Relaxed structures from a DFT study of Li on Mo's site in MoS2 (R3m)

They can include metastable forms and reference structures, such as a clean host or a free molecule. Learned potentials proposed many of the starting structures, and made any amorphous part.

A periodic cell (LiMo15S32, charge +1), relaxed in DD-RSH-CAM:
48
Lattice="6.3508 -3.6667 -6.1949 0 7.3333 -6.1949 6.3508 3.6667 6.1949" pbc="T T T"
S 6.351 -1.721 -7.765
S 6.35 3.667 -7.762
S 1.683 6.37 -7.763
S 4.797 6.402 -7.76
S 7.903 6.402 -7.761
S 11.021 6.373 -7.765
S 4.755 0.952 -7.744
S 7.946 0.951 -7.744
S 3.195 3.649 -7.743
S 9.507 3.649 -7.744
Li 6.352 -3.648 -6.202
Mo 4.795 -0.873 -6.212
Mo 7.908 -0.874 -6.212
Mo 6.352 1.858 -6.211
Mo 1.641 4.596 -6.208
Mo 4.786 4.576 -6.211
Mo 7.917 4.576 -6.212
Mo 11.062 4.596 -6.21
Mo 3.218 7.276 -6.214
Mo 9.485 7.276 -6.219
S 6.351 -1.734 -4.667
S 4.754 0.949 -4.676
S 7.95 0.95 -4.677
S 3.198 3.647 -4.676
S 9.505 3.646 -4.678
S 6.352 3.67 -4.661
S 4.799 6.403 -4.662
S 7.906 6.403 -4.664
S 11.006 6.36 -4.651
S 1.695 6.363 -4.65
S 6.351 1.833 -1.556
S 4.773 4.576 -1.556
S 7.929 4.576 -1.555
S 3.152 1.818 -1.538
S 9.549 1.82 -1.54
S 6.352 7.36 -1.538
Mo 6.352 0.004 -0.017
Mo 4.758 2.741 -0.017
Mo 7.945 2.741 -0.017
Mo 3.188 5.495 -0.018
Mo 6.352 5.51 -0.016
Mo 9.515 5.495 -0.016
S 3.154 1.817 1.504
S 6.352 1.833 1.523
S 9.549 1.815 1.502
S 4.773 4.575 1.524
S 7.929 4.574 1.525
S 6.351 7.359 1.507

A periodic cell (LiMo15S32, net moment 1 μB), relaxed in DD-RSH-CAM:
48
Lattice="6.3508 -3.6667 -6.1949 0 7.3333 -6.1949 6.3508 3.6667 6.1949" pbc="T T T"
S 6.359 -1.687 -7.76
S 6.357 3.673 -7.764
S 4.798 6.401 -7.752
S 7.916 6.401 -7.756
S 11.049 6.376 -7.754
S 4.763 0.969 -7.747
S 7.955 0.967 -7.747
S 3.196 3.655 -7.746
S 1.67 6.376 -7.747
Li 6.356 -3.624 -6.194
Mo 4.806 -0.843 -6.212
Mo 7.916 -0.844 -6.21
Mo 6.36 1.867 -6.211
Mo 1.622 4.564 -6.206
Mo 4.791 4.575 -6.211
Mo 7.928 4.575 -6.214
Mo 3.207 7.249 -6.206
Mo 9.512 7.248 -6.216
S 6.36 -1.691 -4.664
S 4.764 0.967 -4.672
S 7.957 0.969 -4.673
S 3.201 3.652 -4.67
S 6.361 3.675 -4.661
S 9.519 3.653 -4.674
S 1.681 6.368 -4.656
S 4.804 6.398 -4.664
S 7.92 6.398 -4.668
S 11.038 6.368 -4.662
S 6.359 1.827 -1.554
S 4.776 4.562 -1.551
S 7.944 4.564 -1.551
S 3.171 7.32 -1.554
S 3.143 1.812 -1.525
S 9.576 1.814 -1.529
S 6.361 7.329 -1.544
Mo 6.36 0.003 -0.015
Mo 4.767 2.729 -0.013
Mo 7.955 2.73 -0.014
Mo 3.195 5.501 -0.017
Mo 6.361 5.487 -0.013
Mo 9.525 5.501 -0.015
Mo 4.747 8.23 -0.016
S 3.144 1.815 1.5
S 6.362 1.826 1.527
S 9.578 1.811 1.495
S 4.775 4.563 1.524
S 7.944 4.562 1.525
S 6.357 7.33 1.514

A periodic cell (LiMo15S32, charge -1, net moment 2 μB), relaxed in DD-RSH-CAM:
48
Lattice="6.3508 -3.6667 -6.1949 0 7.3333 -6.1949 6.3508 3.6667 6.1949" pbc="T T T"
Li 6.358 3.672 -12.372
S 6.353 3.672 -7.753
S 6.354 -1.711 -7.731
S 4.764 0.962 -7.741
S 7.944 0.962 -7.741
S 3.206 3.649 -7.741
S 9.501 3.649 -7.742
S 1.681 6.365 -7.731
S 4.797 6.407 -7.741
S 7.909 6.406 -7.743
S 11.026 6.365 -7.736
Mo 4.795 -0.847 -6.198
Mo 7.914 -0.847 -6.197
Mo 3.18 1.835 -6.199
Mo 6.355 1.864 -6.201
Mo 1.657 4.573 -6.197
Mo 4.789 4.575 -6.201
Mo 7.919 4.575 -6.203
Mo 11.052 4.573 -6.199
Mo 3.224 7.278 -6.197
Mo 9.485 7.277 -6.202
S 6.354 -1.712 -4.664
S 4.764 0.964 -4.655
S 7.945 0.965 -4.656
S 3.211 3.647 -4.656
S 9.498 3.648 -4.658
S 6.355 3.674 -4.652
S 4.801 6.403 -4.655
S 7.91 6.403 -4.657
S 11.015 6.357 -4.653
S 1.694 6.357 -4.65
S 3.144 1.819 -1.516
S 6.353 1.836 -1.536
S 9.563 1.821 -1.519
S 4.771 4.58 -1.536
S 7.937 4.581 -1.536
S 6.355 7.365 -1.52
Mo 6.355 0.003 -0.004
Mo 4.759 2.744 -0.001
Mo 7.95 2.745 -0.002
Mo 3.179 5.502 -0.005
Mo 6.355 5.506 -0.001
S 3.146 1.82 1.514
S 6.355 1.835 1.533
S 9.563 1.818 1.511
S 4.77 4.58 1.534
S 7.938 4.58 1.534
S 6.353 7.367 1.513

A periodic cell (LiMo15S32, charge -2, net moment 1 μB), relaxed in DD-RSH-CAM:
48
Lattice="6.3508 -3.6667 -6.1949 0 7.3333 -6.1949 6.3508 3.6667 6.1949" pbc="T T T"
S 6.353 3.673 -7.753
S 6.354 -1.692 -7.737
S 4.765 0.969 -7.743
S 7.944 0.967 -7.743
S 3.196 3.655 -7.737
S 9.511 3.654 -7.737
S 1.663 6.376 -7.725
S 4.795 6.403 -7.74
S 7.911 6.402 -7.742
S 11.041 6.375 -7.73
Li 6.358 -3.645 -6.183
Mo 4.791 -0.837 -6.198
Mo 7.92 -0.838 -6.197
Mo 3.181 1.838 -6.2
Mo 6.355 1.867 -6.203
Mo 1.627 4.564 -6.197
Mo 4.789 4.575 -6.202
Mo 7.92 4.575 -6.203
Mo 11.081 4.564 -6.2
Mo 3.216 7.266 -6.195
Mo 9.491 7.265 -6.198
S 6.354 -1.689 -4.656
S 4.766 0.971 -4.655
S 7.944 0.971 -4.656
S 3.201 3.653 -4.661
S 6.355 3.673 -4.654
S 9.508 3.654 -4.662
S 1.671 6.369 -4.658
S 4.798 6.398 -4.655
S 7.911 6.397 -4.655
S 11.037 6.369 -4.661
S 3.138 1.817 -1.512
S 6.354 1.83 -1.537
S 9.571 1.818 -1.514
S 4.768 4.571 -1.535
S 7.941 4.572 -1.535
S 6.354 7.344 -1.526
Mo 6.355 0.001 -0.003
Mo 4.762 2.737 0
Mo 7.948 2.737 0
Mo 3.178 5.505 -0.005
Mo 6.355 5.496 -0.001
S 3.138 1.818 1.512
S 6.355 1.83 1.537
S 9.572 1.817 1.509
S 4.767 4.572 1.534
S 7.942 4.572 1.534
S 6.353 7.346 1.518

A periodic cell (LiMo15S32, charge -3), relaxed in DD-RSH-CAM:
48
Lattice="6.3508 -3.6667 -6.1949 0 7.3333 -6.1949 6.3508 3.6667 6.1949" pbc="T T T"
S 6.352 3.673 -7.757
S 6.354 -1.706 -7.72
S 4.771 0.964 -7.749
S 7.937 0.964 -7.749
S 3.208 3.651 -7.743
S 9.499 3.651 -7.743
S 1.672 6.363 -7.713
S 4.792 6.408 -7.736
S 7.913 6.407 -7.738
S 11.032 6.36 -7.725
Mo 4.787 -0.842 -6.198
Mo 7.922 -0.842 -6.196
Mo 3.196 1.84 -6.2
Mo 9.513 1.841 -6.2
Mo 6.355 1.866 -6.204
Mo 1.651 4.56 -6.197
Mo 4.792 4.572 -6.203
Mo 7.917 4.573 -6.205
Mo 11.059 4.561 -6.201
Li 0.013 7.338 -6.182
Mo 3.222 7.286 -6.191
Mo 6.354 7.327 -6.198
Mo 9.487 7.286 -6.199
S 6.354 -1.706 -4.673
S 3.215 3.648 -4.656
S 6.355 3.676 -4.652
S 9.495 3.651 -4.658
S 1.683 6.356 -4.662
S 4.798 6.401 -4.657
S 7.915 6.402 -4.661
S 11.03 6.36 -4.672
S 4.773 0.968 -4.649
S 7.937 0.968 -4.65
S 3.142 1.814 -1.513
S 6.352 1.834 -1.529
S 9.564 1.816 -1.517
S 4.765 4.582 -1.531
S 7.942 4.582 -1.532
S 6.355 7.362 -1.519
Mo 4.753 2.742 0.001
Mo 7.954 2.742 -0.001
Mo 6.355 5.505 0
S 3.144 1.817 1.517
S 6.354 1.834 1.528
S 9.563 1.814 1.512
S 4.764 4.583 1.532
S 7.944 4.582 1.531
S 6.353 7.364 1.511

A periodic cell (LiMo15S32, charge -4, net moment 1 μB), relaxed in DD-RSH-CAM with forces of up to 0.14 eV/Å left:
48
Lattice="6.3508 -3.6667 -6.1949 0 7.3333 -6.1949 6.3508 3.6667 6.1949" pbc="T T T"
S 4.774 0.954 -7.751
S 7.933 0.954 -7.751
S 6.353 3.672 -7.755
S 6.354 -1.731 -7.728
S 3.206 3.657 -7.746
S 9.501 3.657 -7.746
S 1.657 6.376 -7.717
S 4.789 6.406 -7.739
S 7.918 6.406 -7.74
S 11.049 6.374 -7.724
Mo 4.775 -0.845 -6.198
Mo 7.934 -0.845 -6.196
Mo 3.205 1.845 -6.202
Mo 9.504 1.846 -6.202
Mo 6.354 1.859 -6.205
Mo 1.65 4.553 -6.197
Mo 4.788 4.574 -6.204
Mo 7.921 4.574 -6.204
Mo 11.059 4.553 -6.199
Li 0.01 7.334 -6.181
Mo 3.231 7.297 -6.192
Mo 6.355 7.316 -6.198
Mo 9.479 7.297 -6.196
S 6.354 -1.726 -4.662
S 4.776 0.959 -4.65
S 7.933 0.96 -4.65
S 3.212 3.653 -4.655
S 6.355 3.673 -4.657
S 9.497 3.655 -4.656
S 1.669 6.368 -4.658
S 4.794 6.4 -4.655
S 7.918 6.4 -4.656
S 11.043 6.37 -4.663
S 3.148 1.816 -1.514
S 6.353 1.831 -1.528
S 9.559 1.817 -1.516
S 4.763 4.585 -1.53
S 7.944 4.586 -1.531
S 6.354 7.364 -1.518
Mo 4.754 2.743 0
Mo 7.954 2.743 -0.001
Mo 6.354 5.509 -0.001
S 3.149 1.818 1.515
S 6.355 1.832 1.527
S 9.559 1.817 1.512
S 4.761 4.586 1.529
S 7.948 4.585 1.528
S 6.353 7.366 1.51

A periodic cell (LiMo15S32, charge -3, net moment 2 μB), relaxed in DD-RSH-CAM:
48
Lattice="6.3508 -3.6667 -6.1949 0 7.3333 -6.1949 6.3508 3.6667 6.1949" pbc="T T T"
S 6.352 3.678 -7.75
S 6.352 -1.718 -7.737
S 4.768 0.971 -7.746
S 7.941 0.966 -7.745
S 3.187 3.665 -7.742
S 9.52 3.664 -7.74
S 1.641 6.389 -7.721
S 4.786 6.405 -7.737
S 7.916 6.401 -7.741
S 11.059 6.387 -7.728
Li 6.354 -3.647 -6.179
Mo 4.79 -0.826 -6.198
Mo 7.927 -0.834 -6.198
Mo 9.525 1.848 -6.201
Mo 3.186 1.851 -6.201
Mo 6.356 1.868 -6.204
Mo 4.781 4.578 -6.203
Mo 7.926 4.578 -6.203
Mo 3.208 7.271 -6.195
Mo 6.355 7.33 -6.198
Mo 9.492 7.261 -6.197
S 6.352 -1.709 -4.652
S 4.768 0.974 -4.655
S 7.942 0.97 -4.655
S 3.193 3.661 -4.657
S 6.354 3.678 -4.658
S 9.516 3.66 -4.659
S 1.653 6.379 -4.658
S 4.791 6.4 -4.658
S 7.914 6.396 -4.655
S 11.051 6.378 -4.656
S 3.141 1.813 -1.511
S 6.356 1.831 -1.533
S 9.572 1.81 -1.508
S 4.765 4.574 -1.534
S 7.947 4.574 -1.534
S 6.353 7.333 -1.533
Mo 4.76 2.739 -0.001
Mo 7.953 2.739 -0.001
Mo 6.357 5.49 -0.001
Mo 4.754 8.206 -0.002
Mo 7.958 8.211 -0.002
S 3.141 1.814 1.508
S 6.357 1.831 1.532
S 9.574 1.81 1.503
S 4.763 4.574 1.531
S 7.95 4.574 1.531
S 6.354 7.332 1.526

A periodic cell (LiMo15S32, charge -1), relaxed in DD-RSH-CAM with forces of up to 0.19 eV/Å left:
48
Lattice="6.3508 -3.6667 -6.1949 0 7.3333 -6.1949 6.3508 3.6667 6.1949" pbc="T T T"
S 6.346 -1.676 -7.763
S 6.345 3.669 -7.766
S 7.896 6.39 -7.757
S 11.021 6.376 -7.754
S 4.762 0.978 -7.75
S 7.949 0.96 -7.747
S 9.516 3.652 -7.744
S 1.634 6.391 -7.746
S 4.779 6.408 -7.747
Mo 7.935 -0.86 -6.21
Mo 4.819 -0.83 -6.207
Mo 6.353 1.865 -6.212
Mo 4.776 4.574 -6.216
Mo 7.91 4.57 -6.214
Mo 9.495 7.216 -6.207
Mo 3.173 7.27 -6.21
S 6.347 -1.672 -4.654
S 4.759 0.983 -4.669
S 7.951 0.961 -4.674
S 3.179 3.664 -4.678
S 6.344 3.673 -4.661
S 9.52 3.655 -4.684
S 1.629 6.387 -4.684
S 4.778 6.404 -4.676
S 7.895 6.384 -4.661
S 11.022 6.368 -4.667
S 6.367 1.825 -1.554
S 4.774 4.56 -1.553
S 7.949 4.557 -1.552
S 6.348 7.312 -1.56
S 9.532 7.326 -1.558
S 3.148 1.828 -1.532
S 9.591 1.8 -1.51
Mo 6.352 0.003 -0.014
Li 12.674 0.045 -0.01
Mo 4.773 2.729 -0.014
Mo 7.958 2.728 -0.011
Mo 3.187 5.5 -0.018
Mo 6.364 5.481 -0.018
Mo 9.522 5.511 -0.018
Mo 4.771 8.212 -0.023
Mo 7.942 8.237 -0.025
S 3.149 1.828 1.504
S 6.365 1.827 1.529
S 9.589 1.801 1.491
S 4.777 4.563 1.522
S 7.948 4.563 1.524
S 6.35 7.317 1.511

A periodic cell (LiMo15S32, charge -2, net moment 3 μB), relaxed in DD-RSH-CAM:
48
Lattice="6.3508 -3.6667 -6.1949 0 7.3333 -6.1949 6.3508 3.6667 6.1949" pbc="T T T"
Li 6.357 3.665 -12.372
S 6.354 -1.742 -7.739
S 4.767 0.952 -7.743
S 7.941 0.952 -7.743
S 3.206 3.655 -7.743
S 6.353 3.669 -7.75
S 9.502 3.656 -7.743
S 1.658 6.381 -7.733
S 4.791 6.405 -7.742
S 7.917 6.405 -7.742
S 11.05 6.382 -7.735
Mo 4.784 -0.856 -6.199
Mo 7.926 -0.855 -6.198
Mo 3.184 1.838 -6.201
Mo 6.355 1.856 -6.203
Mo 1.657 4.57 -6.196
Mo 4.787 4.576 -6.201
Mo 7.922 4.576 -6.202
Mo 11.052 4.57 -6.197
Mo 3.228 7.291 -6.196
Mo 6.355 7.33 -6.198
Mo 9.482 7.291 -6.198
S 6.355 -1.74 -4.656
S 4.767 0.954 -4.658
S 7.942 0.955 -4.658
S 3.211 3.651 -4.655
S 6.355 3.669 -4.656
S 9.498 3.651 -4.655
S 4.795 6.401 -4.653
S 7.915 6.401 -4.653
S 1.674 6.369 -4.643
S 11.035 6.369 -4.644
S 3.151 1.823 -1.517
S 6.353 1.832 -1.534
S 9.556 1.824 -1.518
S 4.769 4.585 -1.537
S 7.938 4.585 -1.537
S 6.354 7.37 -1.516
Mo 4.762 2.749 -0.002
Mo 7.947 2.749 -0.002
Mo 3.175 5.505 -0.007
Mo 6.355 5.508 -0.002
S 3.151 1.825 1.512
S 6.354 1.832 1.531
S 9.558 1.824 1.511
S 4.768 4.585 1.532
S 7.941 4.585 1.533
S 6.354 7.37 1.511

A periodic cell (LiMo15S32, net moment 3 μB), relaxed in DD-RSH-CAM with forces of up to 0.12 eV/Å left:
48
Lattice="6.3508 -3.6667 -6.1949 0 7.3333 -6.1949 6.3508 3.6667 6.1949" pbc="T T T"
S 4.757 0.969 -7.751
S 7.945 0.969 -7.752
S 9.496 3.647 -7.764
S 3.201 3.651 -7.764
S 6.348 3.678 -7.76
S 4.785 6.404 -7.76
S 7.914 6.402 -7.761
S 6.355 -1.692 -7.749
S 1.629 6.362 -7.718
S 11.066 6.355 -7.726
Li 6.339 -3.588 -6.205
Mo 4.799 -0.842 -6.209
Mo 7.918 -0.842 -6.21
Mo 6.351 1.868 -6.211
Mo 1.635 4.528 -6.214
Mo 11.064 4.529 -6.216
Mo 4.774 4.581 -6.214
Mo 7.925 4.58 -6.215
Mo 3.218 7.292 -6.212
Mo 9.489 7.277 -6.213
S 6.356 -1.693 -4.67
S 4.757 0.97 -4.668
S 7.946 0.97 -4.667
S 3.202 3.654 -4.66
S 6.35 3.681 -4.667
S 9.498 3.651 -4.662
S 11.059 6.349 -4.694
S 1.63 6.361 -4.704
S 4.787 6.401 -4.664
S 7.913 6.399 -4.665
S 3.144 1.817 -1.535
S 6.354 1.831 -1.549
S 9.568 1.811 -1.533
S 4.764 4.566 -1.55
S 7.94 4.565 -1.549
S 6.35 7.32 -1.544
Mo 6.352 -0.004 -0.018
Mo 4.754 2.736 -0.015
Mo 7.957 2.733 -0.015
Mo 3.18 5.504 -0.016
Mo 6.352 5.479 -0.015
Mo 9.523 5.505 -0.015
S 3.147 1.818 1.505
S 6.355 1.828 1.517
S 9.565 1.811 1.502
S 4.765 4.567 1.522
S 7.94 4.565 1.522
S 6.349 7.325 1.506
